First-principles data

When Janus SnSSe (P3m1, no. 156) ((0001) plane strained biaxially by +2.4%) is calculated with SevenNet-0+D3(BJ) (machine-learned potential), the mean atomic volume is 23.8 Å^3/atom. When lanthanum aluminum germanide (I41md, no. 109) is calculated with DFT-r2SCAN, the mean atomic volume is 23.5 Å^3/atom. In experiments on it, the volume is 23.23 Å³/atom (diffraction). We ran DFT-PBEsol on Co3GeSnS2 (R-3m, no. 166) ((0001) plane strained biaxially by -0.5%) and found that its mean atomic volume is 13.9 Å^3/atom. When Ta3N5 (Imm2) is calculated with DFT-PBEsol, the mean atomic volume is 11.4 Å^3/atom. Measurements on Ta3N5 (Cmcm) find a volume of 12.73 Å³/atom (diffraction).